Computed values

| Compound | Symmetry | Case | Theory | Remark | Result | experiment |
|---|---|---|---|---|---|---|
| LiNbO3-type manganese metastannate | - | under biaxial strain of +1% in the (0001) plane | PBEsol | - | volume 11.8 Å³/atom | unstrained MnSnO3 (R-3): volume = 12.02 Å³/atom (diffraction) |
| CrHf$_3$N$_4$ | Pm$\bar{3}$m | - | SevenNet-l3i5 (machine-learned potential) | - | longitudinal speed of sound in a polycrystal 5.522 km/s; transverse speed of sound in a polycrystal 2.814 km/s; elastic Debye temperature 420.0 K | - |
| CdY$_2$Se$_4$ | P3m1 | pressure: 1.5 GPa | PBE | - | calculated smallest direct gap 0.566 eV | - |
| ZrSrO$_2$S | P4/mmm | - | PBEsol | without LO-TO splitting | highest zone-center phonon 454 cm-1 | - |